Relaxed structures from a DFT study of P on S's site in Sb2S3 (Pnma)

They can include metastable forms and reference structures, such as a clean host or a free molecule. Learned potentials proposed many of the starting structures, and made any amorphous part.

A periodic cell (PS35Sb24, charge -1), relaxed in r2SCAN+rVV10 with forces of up to 0.16 eV/Å left:
60
Lattice="0 0 -11.2231 0 -11.4668 0 -11.522 0 0" pbc="T T T"
Sb -5.753 -6.943 -10.537
Sb -9.663 -6.878 -10.371
Sb -1.841 -6.873 -10.373
S -9.63 -1.467 -10.176
S -5.785 -1.455 -10.192
S -1.938 -1.467 -10.176
S -9.589 -9.183 -9.474
S -1.938 -9.182 -9.483
S -5.755 -9.145 -9.414
Sb -0.02 -2.612 -8.931
Sb -7.696 -2.549 -8.913
Sb -3.866 -2.548 -8.911
S -11.519 -6.242 -8.699
S -7.701 -6.209 -8.695
S -3.811 -6.215 -8.696
S -0.012 -0.569 -7.411
S -7.688 -0.522 -7.413
S -3.859 -0.524 -7.411
Sb -7.661 -8.232 -7.232
Sb -3.83 -8.237 -7.231
Sb -11.502 -8.491 -6.877
S -9.6 -3.44 -6.636
S -5.765 -3.434 -6.63
S -1.926 -3.439 -6.636
S -9.586 -7.174 -5.884
S -5.741 -7.173 -5.93
S -1.886 -7.172 -5.893
Sb -5.78 -1.158 -5.663
Sb -9.645 -1.151 -5.641
Sb -1.909 -1.153 -5.64
Sb -11.515 -4.536 -4.909
Sb -7.681 -4.547 -4.866
Sb -3.835 -4.549 -4.859
P -0.012 -10.086 -4.661
S -7.697 -10.066 -4.576
S -3.866 -10.061 -4.577
S -7.682 -2.279 -3.89
S -3.847 -2.281 -3.887
S -0.006 -2.253 -3.926
Sb -9.617 -8.946 -3.357
Sb -1.929 -8.945 -3.368
Sb -5.779 -8.98 -3.271
S -9.606 -5.17 -3.129
S -5.756 -5.194 -3.116
S -1.903 -5.171 -3.129
S -5.767 -10.981 -1.763
S -9.61 -10.945 -1.754
S -1.921 -10.942 -1.763
Sb -9.576 -3.165 -1.588
Sb -5.745 -3.17 -1.595
Sb -1.914 -3.167 -1.584
S -7.631 -8.016 -0.979
S -3.895 -8.02 -0.989
S -0.002 -8.007 -0.981
S -11.499 -4.279 -0.347
S -7.667 -4.287 -0.345
S -3.816 -4.289 -0.344
Sb -7.728 -10.268 -0.003
Sb -3.826 -10.275 -0.011
Sb -0.017 -10.265 -0.015

A periodic cell (PS35Sb24, charge +1), relaxed in r2SCAN+rVV10 with forces of up to 0.14 eV/Å left:
60
Lattice="0 0 -11.2231 0 -11.4668 0 -11.522 0 0" pbc="T T T"
Sb -7.563 -10.16 -11.11
Sb -9.549 -6.883 -10.442
Sb -5.729 -6.86 -10.448
Sb -1.922 -6.909 -10.438
S -9.636 -1.404 -10.202
S -5.794 -1.414 -10.184
S -1.955 -1.443 -10.174
S -5.84 -9.226 -9.494
S -1.833 -9.17 -9.376
S -9.573 -9.143 -9.433
Sb -7.718 -2.508 -8.921
Sb -3.871 -2.54 -8.906
Sb -0.01 -2.512 -8.932
S -7.671 -6.237 -8.662
S -3.842 -6.352 -8.646
S -11.492 -6.264 -8.648
Sb -0.003 -8.402 -7.437
S -7.697 -0.518 -7.377
S -3.855 -0.54 -7.37
S -0.008 -0.522 -7.357
Sb -7.61 -8.292 -7.199
Sb -3.815 -8.376 -7.068
S -9.602 -3.475 -6.632
S -5.771 -3.457 -6.625
S -1.928 -3.463 -6.643
S -1.833 -7.408 -5.876
S -9.533 -7.214 -5.935
S -5.71 -7.193 -5.865
Sb -9.629 -1.209 -5.628
Sb -5.771 -1.2 -5.636
Sb -1.937 -1.213 -5.62
Sb -7.675 -4.552 -4.859
Sb -3.843 -4.578 -4.867
Sb -0.002 -4.589 -4.915
S -3.834 -10.051 -4.511
S -7.623 -10.031 -4.538
P -11.272 -10.335 -4.094
S -3.846 -2.314 -3.879
S -0.013 -2.342 -3.907
S -7.685 -2.304 -3.847
Sb -9.49 -8.582 -3.678
Sb -5.722 -8.894 -3.32
Sb -1.869 -8.913 -3.229
S -9.613 -5.208 -3.127
S -5.75 -5.219 -3.107
S -1.914 -5.243 -3.129
S -10.253 -11.008 -2.343
S -2.026 -10.958 -1.713
S -5.726 -10.909 -1.703
Sb -1.915 -3.253 -1.577
Sb -9.605 -3.212 -1.577
Sb -5.754 -3.21 -1.589
S -0.032 -7.996 -0.995
S -7.65 -7.951 -0.942
S -3.829 -8.009 -0.874
S -11.51 -4.323 -0.295
S -7.67 -4.305 -0.313
S -3.833 -4.33 -0.298
Sb -0.062 -10.299 -0.147
Sb -3.867 -10.335 -0.009

A periodic cell (PS35Sb24, charge +3), relaxed in r2SCAN+rVV10:
60
Lattice="0 0 -11.2231 0 -11.4668 0 -11.522 0 0" pbc="T T T"
Sb -7.655 -10.302 -11.195
Sb -0.054 -10.439 -11.133
Sb -5.816 -6.894 -10.466
Sb -9.534 -6.901 -10.425
Sb -2 -6.833 -10.286
S -9.692 -1.445 -10.274
S -5.819 -1.437 -10.201
S -1.965 -1.436 -10.243
S -5.772 -9.245 -9.583
S -9.63 -9.196 -9.46
S -1.859 -9.191 -9.475
Sb -7.736 -2.506 -8.906
Sb -3.891 -2.516 -8.933
Sb -0.066 -2.507 -8.941
S -7.649 -6.31 -8.711
S -3.854 -6.335 -8.662
S -0.03 -6.28 -8.619
Sb -0.112 -8.441 -7.406
S -7.76 -0.5 -7.408
S -3.875 -0.518 -7.403
S -0.049 -0.497 -7.414
Sb -7.588 -8.425 -7.209
Sb -3.825 -8.421 -7.049
S -5.819 -3.426 -6.697
S -1.964 -3.424 -6.662
S -9.646 -3.401 -6.648
S -9.555 -7.23 -6.05
S -1.888 -7.384 -5.903
S -5.737 -7.215 -5.946
Sb -5.805 -1.176 -5.667
Sb -9.647 -1.151 -5.639
Sb -1.977 -1.184 -5.645
Sb -0.089 -4.56 -4.953
Sb -3.881 -4.582 -4.886
Sb -7.717 -4.482 -4.95
S -7.677 -10.017 -4.592
S -3.847 -10.065 -4.525
S -7.726 -2.259 -3.914
S -3.895 -2.301 -3.93
S -0.062 -2.328 -3.913
Sb -8.683 -7.804 -3.741
Sb -5.747 -8.994 -3.371
S -1.975 -5.266 -3.175
S -9.705 -5.174 -3.184
S -5.8 -5.216 -3.17
Sb -2.107 -8.882 -3.036
P -10.656 -9.287 -2.872
S -9.761 -10.905 -1.924
S -5.82 -11.003 -1.78
S -1.919 -11.032 -1.788
Sb -5.776 -3.256 -1.605
Sb -1.944 -3.261 -1.622
Sb -9.643 -3.218 -1.498
S -11.405 -8.171 -1.186
S -3.777 -8.12 -1.093
S -7.725 -8.009 -0.908
S -7.702 -4.364 -0.323
S -0.032 -4.356 -0.324
S -3.851 -4.339 -0.327
Sb -3.924 -10.426 -0.107

A periodic cell (PS35Sb24, atomic moments summing to 0.5 μB), relaxed in r2SCAN+rVV10 with forces of up to 0.14 eV/Å left:
60
Lattice="0 0 -11.2231 0 -11.4668 0 -11.522 0 0" pbc="T T T"
Sb -9.592 -6.903 -10.453
Sb -5.751 -6.909 -10.457
Sb -1.922 -6.905 -10.446
S -1.953 -1.453 -10.177
S -9.634 -1.447 -10.176
S -5.794 -1.437 -10.182
S -9.607 -9.171 -9.464
S -5.762 -9.179 -9.444
S -1.915 -9.171 -9.436
Sb -0.026 -2.554 -8.904
Sb -7.709 -2.526 -8.903
Sb -3.867 -2.535 -8.909
S -11.519 -6.25 -8.692
S -7.689 -6.245 -8.685
S -3.833 -6.243 -8.679
S -7.705 -0.511 -7.385
S -3.867 -0.519 -7.388
S -0.022 -0.532 -7.392
Sb -11.5 -8.29 -7.199
Sb -7.659 -8.266 -7.189
Sb -3.838 -8.281 -7.202
S -9.617 -3.429 -6.622
S -5.773 -3.431 -6.611
S -1.933 -3.431 -6.628
S -9.589 -7.188 -5.91
S -5.744 -7.182 -5.905
S -1.883 -7.232 -5.898
Sb -9.639 -1.154 -5.627
Sb -5.785 -1.159 -5.63
Sb -1.936 -1.16 -5.632
Sb -3.848 -4.554 -4.868
Sb -0.004 -4.558 -4.866
Sb -7.688 -4.549 -4.87
P -0.02 -10.081 -4.649
S -7.694 -10.032 -4.56
S -3.887 -10.045 -4.572
S -7.703 -2.283 -3.879
S -3.85 -2.286 -3.884
S -0.017 -2.28 -3.891
Sb -9.633 -8.89 -3.361
Sb -1.939 -8.922 -3.362
Sb -5.786 -8.925 -3.329
S -9.613 -5.2 -3.117
S -5.767 -5.198 -3.117
S -1.922 -5.203 -3.117
S -9.623 -10.92 -1.802
S -5.765 -10.933 -1.76
S -1.918 -10.931 -1.79
Sb -9.6 -3.2 -1.576
Sb -5.76 -3.195 -1.581
Sb -1.918 -3.203 -1.575
S -7.655 -8 -0.957
S -3.857 -7.998 -0.955
S -0.008 -8.003 -0.994
S -11.513 -4.307 -0.315
S -7.672 -4.295 -0.319
S -3.833 -4.302 -0.32
Sb -7.696 -10.279 -0.029
Sb -3.845 -10.282 -0.032
Sb -0.002 -10.281 -0.046

A periodic cell (PS35Sb24, charge +2, atomic moments summing to 0.6 μB), relaxed in r2SCAN+rVV10:
60
Lattice="0 0 -11.2231 0 -11.4668 0 -11.522 0 0" pbc="T T T"
Sb -11.508 -10.318 -11.217
Sb -3.99 -10.186 -11.192
Sb -9.647 -6.908 -10.505
Sb -5.796 -6.867 -10.463
Sb -1.98 -6.897 -10.505
S -9.558 -1.432 -10.157
S -5.72 -1.398 -10.164
S -1.875 -1.404 -10.201
S -5.708 -9.233 -9.552
S -1.984 -9.159 -9.473
S -9.685 -9.167 -9.4
Sb -11.49 -2.508 -8.917
Sb -7.631 -2.528 -8.883
Sb -3.781 -2.498 -8.916
S -7.684 -6.347 -8.7
S -3.891 -6.251 -8.711
S -0.065 -6.268 -8.701
Sb -11.478 -8.395 -7.472
S -7.623 -0.523 -7.35
Sb -3.962 -8.31 -7.255
S -11.48 -0.503 -7.35
S -3.756 -0.503 -7.349
Sb -7.713 -8.338 -7.107
S -1.849 -3.459 -6.637
S -9.536 -3.446 -6.633
S -5.686 -3.431 -6.61
S -1.991 -7.251 -5.969
S -9.69 -7.369 -5.929
S -5.807 -7.181 -5.891
Sb -9.503 -1.208 -5.608
Sb -5.686 -1.175 -5.611
Sb -1.817 -1.208 -5.633
Sb -11.419 -4.593 -4.876
Sb -7.581 -4.561 -4.87
Sb -3.752 -4.526 -4.862
S -7.803 -10.032 -4.502
S -4.035 -10.007 -4.529
P -0.565 -10.375 -3.875
S -11.468 -2.338 -3.879
S -7.62 -2.292 -3.878
S -3.755 -2.264 -3.855
Sb -2.248 -8.467 -3.757
Sb -5.921 -8.864 -3.312
Sb -9.732 -9.022 -3.149
S -9.529 -5.254 -3.118
S -5.691 -5.191 -3.112
S -1.839 -5.198 -3.114
S -1.436 -11.108 -2.141
S -5.852 -10.918 -1.754
S -9.582 -11.039 -1.685
Sb -9.531 -3.26 -1.57
Sb -5.694 -3.204 -1.562
Sb -1.841 -3.201 -1.558
S -7.801 -8.061 -0.982
S -3.886 -7.972 -1.009
S -0.01 -8.041 -0.968
S -11.444 -4.318 -0.282
S -7.6 -4.32 -0.292
S -3.777 -4.294 -0.292
Sb -7.69 -10.372 -0.045

A periodic cell (PS35Sb24, charge +5), relaxed in r2SCAN+rVV10:
60
Lattice="0 0 -11.2231 0 -11.4668 0 -11.522 0 0" pbc="T T T"
Sb -4.173 -10.435 -11.044
Sb -5.821 -7.007 -10.51
Sb -9.675 -6.988 -10.374
Sb -2.058 -7.051 -10.33
S -1.989 -1.604 -10.296
S -9.719 -1.54 -10.282
S -5.82 -1.514 -10.198
Sb -0.067 -10.927 -10.111
S -5.833 -9.347 -9.484
S -9.698 -9.294 -9.323
S -1.939 -9.266 -9.17
Sb -0.087 -2.7 -8.904
Sb -3.926 -2.606 -8.885
Sb -7.736 -2.546 -8.799
S -7.733 -6.418 -8.736
S -3.875 -6.386 -8.698
S -0.034 -6.329 -8.549
S -0.078 -0.417 -7.752
S -3.887 -0.519 -7.472
S -7.773 -0.463 -7.434
Sb -0.085 -8.406 -7.249
Sb -7.652 -8.401 -7.095
Sb -3.968 -8.411 -7.116
S -5.845 -3.358 -6.739
S -1.93 -3.402 -6.734
S -9.697 -3.338 -6.688
S -9.567 -7.227 -5.904
S -5.792 -7.165 -5.931
S -2.02 -7.23 -5.903
Sb -5.818 -1.068 -5.775
Sb -2.075 -1.207 -5.632
Sb -9.57 -1.155 -5.546
Sb -7.722 -4.46 -4.932
Sb -3.908 -4.529 -4.883
Sb -0.077 -4.508 -4.93
S -7.596 -10.017 -4.484
S -3.749 -10.116 -4.44
S -0.239 -9.966 -4.102
S -7.766 -2.159 -3.973
S -3.866 -2.189 -4.021
S -0.068 -2.28 -3.9
Sb -2.109 -8.393 -3.578
Sb -8.607 -7.836 -3.611
Sb -5.65 -9.046 -3.258
S -2.015 -5.189 -3.201
S -9.676 -5.146 -3.203
S -5.82 -5.099 -3.209
P -10.525 -9.276 -2.562
S -9.814 -11.029 -1.766
S -5.854 -11.039 -1.692
Sb -9.658 -3.224 -1.513
Sb -1.951 -3.245 -1.535
Sb -5.802 -3.232 -1.437
S -0.045 -8.09 -1.32
S -7.814 -8.141 -0.853
S -3.804 -8.2 -0.84
S -7.718 -4.406 -0.316
S -3.875 -4.422 -0.321
S -0.034 -4.405 -0.343
Sb -7.886 -10.475 -0.067

A periodic cell (PS35Sb24, charge +4, atomic moments summing to 0.5 μB), relaxed in r2SCAN+rVV10 with forces of up to 0.13 eV/Å left:
60
Lattice="0 0 -11.2231 0 -11.4668 0 -11.522 0 0" pbc="T T T"
Sb -11.515 -10.202 -10.837
Sb -9.613 -6.868 -10.522
Sb -1.889 -6.856 -10.503
Sb -5.771 -6.724 -10.375
S -9.618 -1.434 -10.219
S -1.945 -1.417 -10.217
S -5.797 -1.339 -10.231
S -5.737 -9.273 -9.784
S -9.563 -9.182 -9.499
S -1.953 -9.167 -9.49
Sb -7.703 -2.492 -8.935
Sb -3.848 -2.467 -8.929
Sb -0.018 -2.501 -8.908
S -11.516 -6.25 -8.771
S -7.626 -6.34 -8.747
S -3.903 -6.329 -8.748
S -7.675 -0.488 -7.383
S -3.869 -0.464 -7.385
S -0.011 -0.442 -7.436
Sb -11.506 -8.254 -7.275
Sb -7.647 -8.378 -6.993
Sb -3.842 -8.36 -7.02
S -9.627 -3.402 -6.647
S -5.76 -3.412 -6.603
S -1.9 -3.389 -6.647
S -9.594 -7.179 -5.98
S -1.898 -7.184 -5.976
S -5.742 -7.124 -5.884
Sb -9.575 -1.134 -5.735
Sb -1.977 -1.119 -5.734
Sb -5.782 -1.182 -5.553
Sb -7.669 -4.508 -4.904
Sb -3.844 -4.502 -4.905
Sb -11.52 -4.664 -4.831
S -7.696 -9.878 -4.552
S -3.863 -9.862 -4.548
S -7.708 -2.261 -3.887
S -3.823 -2.257 -3.88
S -0.002 -2.124 -3.792
P -11.498 -11.371 -3.304
Sb -5.787 -8.738 -3.345
S -5.756 -5.175 -3.157
Sb -9.528 -8.852 -3.087
Sb -2.029 -8.834 -3.119
S -9.61 -5.252 -3.132
S -1.906 -5.241 -3.127
S -1.696 -11.125 -2.062
S -9.814 -11.141 -2.022
S -5.758 -10.92 -1.872
Sb -9.589 -3.259 -1.55
Sb -5.752 -3.183 -1.626
Sb -1.905 -3.242 -1.559
S -3.647 -8.139 -1.264
S -7.867 -8.147 -1.248
S -11.517 -8.075 -0.933
S -11.504 -4.337 -0.272
S -7.632 -4.311 -0.305
S -3.853 -4.291 -0.309
Sb -3.967 -10.349 -0.068
Sb -7.511 -10.374 -0.046

A periodic cell (PS35Sb24, charge -1), relaxed in r2SCAN+rVV10 with forces of up to 0.13 eV/Å left:
60
Lattice="0 0 -11.2231 0 -11.4668 0 -11.522 0 0" pbc="T T T"
Sb 0 -10.308 -11.215
Sb -9.68 -6.97 -10.691
Sb -1.842 -6.965 -10.677
Sb -5.752 -6.836 -10.322
S -9.61 -1.463 -10.153
S -5.788 -1.459 -10.157
S -1.963 -1.459 -10.155
S -5.76 -9.154 -9.458
S -1.929 -9.152 -9.5
S -9.583 -9.145 -9.494
Sb -7.7 -2.575 -8.896
Sb -3.866 -2.57 -8.901
Sb -0.022 -2.55 -8.893
S -11.516 -6.238 -8.822
S -7.626 -6.195 -8.671
S -3.875 -6.199 -8.675
S -7.69 -0.546 -7.38
S -3.859 -0.543 -7.38
S -0.012 -0.525 -7.386
Sb -11.503 -8.19 -7.258
Sb -7.666 -8.205 -7.208
Sb -3.812 -8.208 -7.198
S -9.609 -3.44 -6.608
S -5.763 -3.449 -6.589
S -1.92 -3.439 -6.608
S -9.596 -7.132 -5.937
S -1.88 -7.125 -5.936
S -5.729 -7.197 -5.843
Sb -9.61 -1.168 -5.625
Sb -5.778 -1.159 -5.621
Sb -1.939 -1.166 -5.629
Sb -7.664 -4.557 -4.862
Sb -3.851 -4.556 -4.864
Sb -11.52 -4.56 -4.848
S -7.691 -10.073 -4.584
S -3.868 -10.066 -4.578
S -0.014 -10.016 -4.548
S -7.698 -2.287 -3.874
S -3.837 -2.286 -3.874
S -0.004 -2.288 -3.866
Sb -5.781 -8.977 -3.365
Sb -9.633 -8.953 -3.239
Sb -1.912 -8.953 -3.24
S -9.595 -5.202 -3.097
S -5.756 -5.186 -3.106
S -1.916 -5.203 -3.097
S -9.594 -10.994 -1.762
S -5.763 -10.974 -1.764
S -1.928 -10.986 -1.753
Sb -9.581 -3.187 -1.578
Sb -5.747 -3.164 -1.576
Sb -1.911 -3.185 -1.583
P -0.001 -8.026 -1.087
S -7.685 -8.043 -1.048
S -3.835 -8.041 -1.041
S -11.504 -4.281 -0.314
S -7.651 -4.287 -0.326
S -3.833 -4.284 -0.327
Sb -7.677 -10.281 -0.032
Sb -3.853 -10.277 -0.02

A periodic cell (PS35Sb24, charge +1), relaxed in r2SCAN+rVV10:
60
Lattice="0 0 -11.2231 0 -11.4668 0 -11.522 0 0" pbc="T T T"
Sb -7.801 -10.178 -11.091
Sb -0.372 -10.501 -10.893
Sb -9.656 -6.96 -10.618
Sb -5.801 -6.869 -10.486
Sb -2.015 -6.939 -10.279
S -9.588 -1.46 -10.193
S -5.765 -1.451 -10.193
S -1.952 -1.521 -10.178
S -5.793 -9.168 -9.483
S -2.028 -9.262 -9.377
S -9.592 -9.144 -9.398
Sb -11.5 -2.575 -8.903
Sb -7.682 -2.555 -8.918
Sb -3.88 -2.58 -8.902
S -3.785 -6.31 -8.657
S -0.064 -6.27 -8.704
S -7.653 -6.208 -8.734
S -11.51 -0.539 -7.419
S -7.66 -0.532 -7.409
S -3.828 -0.544 -7.393
Sb -7.6 -8.266 -7.342
Sb -0.062 -8.287 -7.205
Sb -3.811 -8.362 -6.935
S -9.577 -3.446 -6.652
S -5.73 -3.437 -6.617
S -1.892 -3.435 -6.629
S -9.576 -7.151 -6.042
S -5.716 -7.141 -5.927
S -1.879 -7.171 -5.846
Sb -9.573 -1.182 -5.671
Sb -5.733 -1.165 -5.639
Sb -1.914 -1.177 -5.645
Sb -11.511 -4.532 -4.863
Sb -7.64 -4.528 -4.862
Sb -3.821 -4.543 -4.87
S -11.474 -9.976 -4.599
S -7.69 -10.047 -4.63
S -3.859 -9.987 -4.52
S -11.504 -2.273 -3.882
S -7.658 -2.272 -3.884
S -3.809 -2.272 -3.888
Sb -9.531 -8.623 -3.787
Sb -5.761 -8.915 -3.318
Sb -1.756 -8.927 -3.093
S -9.565 -5.177 -3.121
S -5.729 -5.197 -3.124
S -1.887 -5.219 -3.122
S -5.895 -10.955 -1.813
S -1.968 -11.049 -1.712
S -9.898 -10.282 -1.623
Sb -9.565 -3.187 -1.565
Sb -5.708 -3.201 -1.569
Sb -1.874 -3.222 -1.588
P -11.135 -8.572 -1.16
S -3.875 -8.089 -1.043
S -7.664 -7.917 -0.898
S -11.464 -4.328 -0.332
S -7.627 -4.308 -0.324
S -3.785 -4.327 -0.32
Sb -4.057 -10.37 -0.139

A periodic cell (PS35Sb24, charge +3), relaxed in r2SCAN+rVV10 with forces of up to 0.12 eV/Å left:
60
Lattice="0 0 -11.2231 0 -11.4668 0 -11.522 0 0" pbc="T T T"
Sb -0.009 -10.728 -11.079
Sb -5.747 -6.978 -10.601
Sb -9.594 -6.873 -10.37
Sb -1.903 -6.866 -10.349
S -5.792 -1.417 -10.211
S -9.591 -1.489 -10.089
S -1.987 -1.452 -10.068
S -9.716 -9.213 -9.571
S -1.789 -9.207 -9.548
S -5.747 -9.142 -9.416
Sb -7.635 -2.606 -8.971
Sb -3.928 -2.597 -8.979
Sb -0.026 -2.603 -8.799
S -7.812 -6.289 -8.716
S -3.696 -6.281 -8.708
S -11.508 -6.251 -8.6
Sb -3.844 -8.391 -7.257
S -7.62 -0.655 -7.298
S -3.934 -0.651 -7.292
S -0.012 -0.569 -7.303
Sb -11.485 -8.367 -7.213
Sb -7.652 -8.374 -7.248
S -9.588 -3.491 -6.601
S -1.952 -3.499 -6.593
S -5.768 -3.603 -6.463
S -5.742 -7.202 -6.073
S -9.574 -7.254 -5.889
S -1.877 -7.26 -5.892
Sb -9.619 -1.217 -5.553
Sb -5.783 -1.187 -5.566
Sb -1.943 -1.219 -5.552
Sb -0.015 -4.501 -5.079
Sb -7.606 -4.596 -4.888
Sb -3.962 -4.612 -4.891
S -7.691 -10.063 -4.563
S -3.837 -10.036 -4.602
S 0 -10.032 -4.595
S -0.01 -2.325 -3.907
S -7.768 -2.422 -3.777
S -3.776 -2.434 -3.779
Sb -1.867 -8.691 -3.597
Sb -9.63 -8.751 -3.547
Sb -5.748 -8.966 -3.301
S -5.768 -5.269 -3.084
S -9.855 -5.314 -2.901
S -1.663 -5.322 -2.923
P -11.519 -6.512 -2.295
S -5.738 -10.962 -1.791
S -9.738 -10.757 -1.669
S -1.764 -10.728 -1.656
Sb -5.76 -3.192 -1.597
Sb -9.644 -3.154 -1.411
Sb -1.866 -3.144 -1.423
S -7.637 -7.977 -0.967
S -3.864 -7.972 -0.966
S -7.682 -4.292 -0.282
S -3.812 -4.277 -0.283
Sb -7.72 -10.282 -0.071
Sb -3.774 -10.274 -0.056
S -0.005 -4.202 -0.082

A periodic cell (PS35Sb24, charge +3, atomic moments summing to 1 μB), relaxed in r2SCAN+rVV10 with forces of up to 0.18 eV/Å left:
60
Lattice="0 0 -11.2231 0 -11.4668 0 -11.522 0 0" pbc="T T T"
Sb -5.753 -6.996 -10.643
Sb -9.599 -6.948 -10.251
Sb -1.894 -6.946 -10.233
S -5.792 -1.411 -10.24
S -9.599 -1.481 -10.142
S -1.973 -1.465 -10.135
S -5.753 -9.167 -9.492
S -9.599 -9.238 -9.397
S -1.921 -9.23 -9.377
Sb -3.916 -2.625 -9.05
Sb -7.644 -2.637 -9.044
Sb -0.02 -2.579 -8.831
S -3.742 -6.252 -8.703
S -7.76 -6.25 -8.712
S -11.512 -6.27 -8.536
S -7.626 -0.673 -7.343
S -3.919 -0.666 -7.345
S -0.011 -0.563 -7.341
Sb -7.657 -8.317 -7.199
Sb -3.826 -8.332 -7.208
Sb -11.497 -8.411 -7.137
S -9.594 -3.497 -6.629
S -1.948 -3.497 -6.624
S -5.756 -3.615 -6.471
S -5.746 -7.126 -5.982
S -9.578 -7.274 -5.858
S -1.893 -7.299 -5.854
Sb -9.619 -1.218 -5.585
Sb -5.777 -1.184 -5.643
Sb -1.928 -1.21 -5.59
Sb -0.004 -4.48 -5.129
Sb -7.561 -4.604 -4.894
Sb -3.957 -4.601 -4.896
S -0.007 -10.105 -4.602
S -3.85 -10.027 -4.561
S -7.693 -10.05 -4.547
S -0.01 -2.311 -3.949
S -7.758 -2.409 -3.803
S -3.764 -2.411 -3.791
Sb -9.623 -8.902 -3.436
Sb -1.906 -8.904 -3.433
Sb -5.765 -8.928 -3.245
S -5.759 -5.246 -3.081
S -9.819 -5.253 -2.914
S -1.683 -5.29 -2.902
P -11.499 -6.231 -2.073
S -5.76 -10.957 -1.768
S -9.626 -10.916 -1.768
S -1.903 -10.936 -1.78
Sb -5.752 -3.132 -1.646
Sb -9.607 -3.064 -1.431
Sb -1.892 -3.079 -1.443
S -7.675 -8.002 -0.985
S -3.841 -8.015 -1.002
S -7.672 -4.24 -0.319
S -3.824 -4.242 -0.319
S -11.501 -4.256 -0.168
Sb -0.012 -10.443 -0.09
Sb -7.705 -10.286 -0.019
Sb -3.834 -10.299 -0.041

A periodic cell (PS35Sb24, atomic moments summing to 0.6 μB), relaxed in r2SCAN+rVV10:
60
Lattice="0 0 -11.2231 0 -11.4668 0 -11.522 0 0" pbc="T T T"
Sb -1.848 -6.937 -10.632
Sb -9.603 -6.982 -10.526
Sb -5.736 -6.88 -10.388
S -9.603 -1.441 -10.161
S -5.785 -1.443 -10.171
S -1.955 -1.448 -10.166
S -9.606 -9.204 -9.474
S -5.768 -9.181 -9.485
S -1.932 -9.141 -9.492
Sb -7.697 -2.558 -8.918
Sb -3.857 -2.553 -8.912
Sb -0.016 -2.54 -8.911
S -11.491 -6.242 -8.797
S -7.675 -6.247 -8.709
S -3.912 -6.207 -8.687
S -7.68 -0.549 -7.373
S -3.853 -0.536 -7.377
S -0.01 -0.526 -7.383
Sb -11.521 -8.239 -7.252
Sb -7.695 -8.286 -7.184
Sb -3.842 -8.229 -7.219
S -5.749 -3.453 -6.588
S -9.607 -3.45 -6.614
S -1.919 -3.448 -6.615
S -1.907 -7.143 -5.956
S -9.597 -7.168 -5.944
S -5.787 -7.185 -5.893
Sb -9.607 -1.185 -5.63
Sb -5.774 -1.175 -5.62
Sb -1.929 -1.18 -5.641
Sb -11.514 -4.562 -4.851
Sb -7.667 -4.556 -4.864
Sb -3.844 -4.557 -4.857
S -7.674 -10.046 -4.586
S -3.846 -9.998 -4.559
S -0.018 -10.02 -4.564
S -7.69 -2.288 -3.878
S -3.835 -2.298 -3.855
S -0.002 -2.297 -3.866
Sb -9.621 -8.93 -3.286
Sb -5.775 -8.926 -3.34
Sb -1.885 -8.961 -3.248
S -9.591 -5.206 -3.106
S -5.759 -5.202 -3.109
S -1.909 -5.213 -3.095
S -9.606 -10.971 -1.791
S -1.932 -10.981 -1.768
S -5.769 -10.945 -1.78
Sb -9.583 -3.191 -1.586
Sb -5.75 -3.19 -1.58
Sb -1.907 -3.197 -1.584
P -11.511 -7.955 -1.084
S -7.705 -8.029 -1.015
S -3.834 -8.034 -1.03
S -11.489 -4.286 -0.306
S -7.667 -4.303 -0.318
S -3.835 -4.289 -0.322
Sb -7.707 -10.304 -0.051
Sb -3.882 -10.284 -0.011
Sb -0.027 -10.299 -0.029

A periodic cell (PS35Sb24, charge +2, atomic moments summing to 0.5 μB), relaxed in r2SCAN+rVV10 with forces of up to 0.11 eV/Å left:
60
Lattice="0 0 -11.2231 0 -11.4668 0 -11.522 0 0" pbc="T T T"
Sb -5.743 -6.976 -10.606
Sb -9.587 -6.925 -10.307
Sb -1.901 -6.92 -10.289
S -5.795 -1.404 -10.209
S -9.586 -1.43 -10.098
S -1.992 -1.405 -10.078
S -9.601 -9.214 -9.425
S -1.9 -9.208 -9.412
S -5.748 -9.142 -9.44
Sb -7.65 -2.61 -8.998
Sb -3.913 -2.596 -9.001
Sb -0.027 -2.544 -8.849
S -7.77 -6.245 -8.707
S -3.724 -6.242 -8.698
S -11.508 -6.264 -8.565
Sb -3.839 -8.354 -7.258
S -7.618 -0.664 -7.294
S -3.932 -0.659 -7.29
S -0.012 -0.555 -7.287
Sb -11.486 -8.396 -7.199
Sb -7.643 -8.337 -7.246
S -9.587 -3.501 -6.594
S -1.954 -3.506 -6.587
S -5.762 -3.614 -6.448
S -5.738 -7.145 -6.017
S -9.577 -7.273 -5.879
S -1.875 -7.289 -5.875
Sb -9.618 -1.23 -5.55
Sb -5.785 -1.199 -5.57
Sb -1.938 -1.228 -5.552
Sb -0.011 -4.519 -5.075
Sb -7.603 -4.618 -4.882
Sb -3.959 -4.629 -4.886
S -7.668 -10.056 -4.593
S -0.002 -10.061 -4.574
S -3.868 -10.03 -4.622
S -0.008 -2.333 -3.909
S -7.768 -2.435 -3.771
S -3.768 -2.448 -3.762
Sb -9.615 -8.813 -3.505
Sb -1.898 -8.783 -3.537
Sb -5.757 -8.943 -3.326
S -5.769 -5.264 -3.066
S -9.851 -5.303 -2.901
S -1.656 -5.325 -2.917
P -11.508 -6.51 -2.29
S -9.614 -10.879 -1.791
S -5.748 -10.944 -1.795
S -1.909 -10.883 -1.796
Sb -5.757 -3.171 -1.613
Sb -9.657 -3.136 -1.401
Sb -1.853 -3.133 -1.427
S -7.654 -7.979 -0.972
S -3.85 -7.98 -0.979
S -7.685 -4.262 -0.279
S -3.809 -4.25 -0.284
Sb -0.016 -10.457 -0.126
Sb -7.724 -10.281 -0.071
Sb -3.798 -10.286 -0.081
S -0.001 -4.205 -0.069
